* Rb2KTlCl4 [P2/m]: PET-OMat-S (machine-learned potential) volume 35.6 Å³/atom
* cubic tantalum monocarbide: r2SCAN-L volume 11.2 Å³/atom; vs measured: volume 11.04 Å³/atom (diffraction)